## ordered Sn₀.₃Ge₀.₇ (space group R3m, rhombohedral)
rev-vdW-DF2 results
remark: doubtful
density of states within about 0.2 eV of the Fermi energy: 0.079 states/eV per atom

## Ru2NbVN4 (space group Cm), +2.4% biaxial strain in the (001) plane, other dimensions held
rev-vdW-DF2 results
density of states within about 0.2 eV of the Fermi energy: 0.569 states/eV per atom

## Al₅NiCo₄ (space group P4/m, tetragonal), -1.2% (001) biaxial strain
DFT (PBE) results
density of states within about 0.2 eV of the Fermi energy: 0.533 states/eV per atom
degree of spin polarisation around EF: 33.10 %
largest local spin magnetic moment μ_spin: 0.289 Bohr magnetons
strain energy: 1.679 meV atom⁻¹
direction-averaged in-plane stress σip (positive for tension): -2.000 GPa

## D022 TaAl3 (space group I4/mmm), -1% uniaxial strain along [001]
vdW-DF-C09 results
density of states within about 0.2 eV of the Fermi energy: 0.152 states/eV per atom
⟨vF⟩: 3.410 10⁵ m/s
strain energy: 1.335 meV atom⁻¹
applied uniaxial stress (σ > 0 for tension): -2.702 GPa

## tungsten mononitride (space group P6₃mc, hexagonal)
r2SCAN meta-GGA results
density of states within about 0.2 eV of the Fermi energy: 0.619 states/eV per atom

## ordered PtGe₀.₂₅Si₀.₇₅ (space group Pm, monoclinic), -3.6% equibiaxial strain in (100), other strain components zero
DFT-LDA results
density of states within about 0.2 eV of the Fermi energy: 0.235 states/eV per atom
strain energy: 58.87 meV atom⁻¹
direction-averaged in-plane stress σip (positive for tension): -19.11 GPa

## cobalt metal (space group Fm3̄m, cubic)
optB88-vdW results
density of states within about 0.2 eV of the Fermi energy: 1.144 states/eV per atom
⟨vF⟩: 3.725 10⁵ m/s
degree of spin polarisation around EF: -73.15 %
largest local spin magnetic moment μ_spin: 1.594 Bohr magnetons
experiment: Co (cubic close-packed (fcc), nanocrystalline, Fm-3m): ordered moment = 1.8 μB (film, 21.6 nm, for Co, 300 K, SQUID magnetometry)

## SrCoSO2 (space group P4/mmm)
DFT-LDA results
density of states within about 0.2 eV of the Fermi energy: 0.771 states/eV per atom
degree of spin polarisation around EF: -66.03 %
largest local spin magnetic moment μ_spin: 1.601 Bohr magnetons

## RuSi₂ (space group P6/mmm, hexagonal)
DFT (PBE) results
density of states within about 0.2 eV of the Fermi energy: 0.582 states/eV per atom
energy difference ΔE with respect to the fluorite structure: 482.0 meV atom⁻¹

## body-centered cubic potassium metal
TPSS results
density of states within about 0.2 eV of the Fermi energy: 0.740 states/eV per atom
⟨vF⟩: 8.270 10⁵ m/s

## MoTaS₃Se (space group P3m1, trigonal)
DFT (PBEsol) results
density of states within about 0.2 eV of the Fermi energy: 0.430 states/eV per atom

## SnGaCu₆ (space group Pmm2, orthorhombic), +1.6% (001) biaxial strain
DFT (PBEsol) results
remark: doubtful: the k-mesh, or the interpolation on it, may be too coarse
density of states within about 0.2 eV of the Fermi energy: 0.299 states/eV per atom

## Cu₅Ni (space group C2/m, monoclinic), +2% equibiaxial strain in (001), other strain components zero
r2SCAN meta-GGA results
density of states within about 0.2 eV of the Fermi energy: 0.407 states/eV per atom
strain energy: 10.18 meV atom⁻¹
direction-averaged in-plane stress σip (positive for tension): 7.271 GPa

## AgCo (space group P3̄m1, trigonal)
DFT-LDA results
density of states within about 0.2 eV of the Fermi energy: 0.646 states/eV per atom
⟨vF⟩: 4.390 10⁵ m/s
degree of spin polarisation around EF: -51.73 %
largest local spin magnetic moment μ_spin: 1.665 Bohr magnetons

## Y₂AgGe₂ (space group P4/mbm, tetragonal)
DFT (PBEsol) results
remark: doubtful: the average over energy may be far from the value at the Fermi level itself, and can even change the other way
density of states within about 0.2 eV of the Fermi energy: 0.511 states/eV per atom

## Pb₃NiP₄ (space group I4̄2m, tetragonal)
DFT (PBEsol) results
density of states within about 0.2 eV of the Fermi energy: 0.248 states/eV per atom

## TaBe₂ (space group Fd3̄m, cubic), under an applied pressure of 12 GPa
r2SCAN meta-GGA results
density of states within about 0.2 eV of the Fermi energy: 0.538 states/eV per atom

## Sn2GeSi2 (space group Imm2), +2.4% uniaxial strain along [100]
DFT-LDA results
density of states within about 0.2 eV of the Fermi energy: 0.050 states/eV per atom
strain energy: 4.744 meV atom⁻¹
applied uniaxial stress (σ > 0 for tension): 2.458 GPa

## Co₂MoAl (space group Cmmm, orthorhombic)
DFT-LDA results
density of states within about 0.2 eV of the Fermi energy: 0.807 states/eV per atom
⟨vF⟩: 2.760 10⁵ m/s

## ordered NiSi₀.₇₅Ge₀.₂₅ (space group Pm, monoclinic), +2% [100] uniaxial strain
DFT (PBE) results
remark: doubtful: the k-mesh, or the interpolation on it, may be too coarse
density of states within about 0.2 eV of the Fermi energy: 0.279 states/eV per atom

## MoTaSe₃Te, free-standing 2D crystal
WC results
density of states within about 0.2 eV of the Fermi energy: 0.561 states/eV per atom

## lutetium nickel borocarbide (space group I4/mmm, tetragonal), +3.6% (110) biaxial strain
DFT (PBEsol) results
density of states within about 0.2 eV of the Fermi energy: 0.489 states/eV per atom
strain energy: 34.20 meV atom⁻¹
direction-averaged in-plane stress σip (positive for tension): 14.32 GPa

## MoZrN₂ (space group P3̄m1, trigonal)
DFT (PBE) results
density of states within about 0.2 eV of the Fermi energy: 0.329 states/eV per atom

## VSr₂LuO₆ (space group P4/mmm, tetragonal)
LDA+U results
density of states within about 0.2 eV of the Fermi energy: 0.167 states/eV per atom

## B2 cobalt monoaluminide, +0.75% [001] uniaxial strain
r2SCAN meta-GGA results
density of states within about 0.2 eV of the Fermi energy: 0.353 states/eV per atom

## Zn2SeTe (space group R-3m)
DFT (PBE) results
density of states within about 0.2 eV of the Fermi energy: 0.285 states/eV per atom
⟨vF⟩: 5.755 10⁵ m/s

## Mg7Li (space group P-6m2)
DFT (PBEsol) results
density of states within about 0.2 eV of the Fermi energy: 0.388 states/eV per atom

## Sn₂NiCu₂Ag₃ (space group R3m, rhombohedral), under an applied pressure of 4 GPa
DFT (PBE) results
density of states within about 0.2 eV of the Fermi energy: 0.352 states/eV per atom

## ordered CdSe₀.₅Te₀.₅ (space group R3̄m, rhombohedral)
PW91 results
density of states within about 0.2 eV of the Fermi energy: 0.314 states/eV per atom
⟨vF⟩: 4.607 10⁵ m/s

## WHfN₂ (space group P6̄m2, hexagonal), under an applied pressure of 4 GPa
DFT (PBEsol) results
density of states within about 0.2 eV of the Fermi energy: 0.360 states/eV per atom
⟨vF⟩: 2.879 10⁵ m/s

## MoNbN₂ (space group P3̄m1, trigonal), +1% (0001) biaxial strain
DFT (PBEsol) results
density of states within about 0.2 eV of the Fermi energy: 0.391 states/eV per atom
⟨vF⟩: 5.950 10⁵ m/s
strain energy: 4.087 meV atom⁻¹
direction-averaged in-plane stress σip (positive for tension): 6.799 GPa

## CrPS3 (space group C2/m)
DFT-LDA results
density of states within about 0.2 eV of the Fermi energy: 0.372 states/eV per atom
degree of spin polarisation around EF: -16.31 %
largest local spin magnetic moment μ_spin: 2.702 Bohr magnetons